Computed values

LAK gives a two-dimensional crystal of WMoS4 (uniaxial ε = -1% along the shortest lattice translation) a CBM depth below vacuum of 4.00 eV.
r²SCAN predicts that Au5Sn (R32) (-1.5% biaxial strain in the (0001) plane) (remark: doubtful: the k-mesh, or the interpolation on it, may be too coarse) has a volume per atom of 18.2 Å³/atom. As measured, unstrained Au5Sn (R32) has a volume of 17.88 Å³/atom (diffraction).
r²SCAN predicts that ScCd2 (Fd-3m, No. 227) has a volume per atom of 21.8 Å³/atom.
PBE gives CuBiSe2 (P3m1, No. 156) a N(E) within ~0.2 eV of EF of 0.430 states/eV per atom.
r²SCAN gives TiGe (P6_3mc, No. 186) (lattice parameters set to SnGe values) (remark: without LO-TO splitting) a highest phonon wavenumber at q = 0 (without LO–TO splitting) of 218 1/cm.
PBEsol gives PbZrO3 (P4mm, No. 99) ((100)-plane biaxial strain: +2.4%) a me* of 0.34 m₀.
PBE gives MgP2Cr2O10 (P1) a density of 3.431 g cm⁻³, a mean NN distance of 1.636 Å, a lattice parameter a of 5.229 Å, a b of 5.323 Å, a lattice parameter c of 6.879 Å and an average distance from the Cr site to its 6 nearest neighbors of 1.921 Å.
LDA predicts that Cs2PtBr6 (Fm-3m) has a me* of 0.65 m₀.
PET-OMat-S (machine-learned potential) gives PdAl4 (Ccce, No. 68) a lowest zone-centre optic mode frequency (negative when imaginary) of -72.61 1/cm.
GFN1-xTB (tight binding) predicts that WMoS2Se2 (P3m1, No. 156) (remark: doubtful: it relaxed to a cell whose proportions differ from the given one's by over 8%) has a C33 of 89.48 GPa, a C44 of 10.34 GPa and a VRH Poisson's ratio of 0.262.
AM05 predicts that In2GaBAs4 (I-4, No. 82) ((100)-plane biaxial strain: -2%) has a hole effective mass (harmonic mean over directions) of 0.104 m₀.
PET-OMat-S (machine-learned potential) gives siderite (FeCO3) (R-3c) (+1.5% uniaxial strain along [1-100]) an energy difference ΔE with respect to the unstrained lattice of 1.096 meV per atom and a uniaxial stress (tension positive) of 2.241 GPa.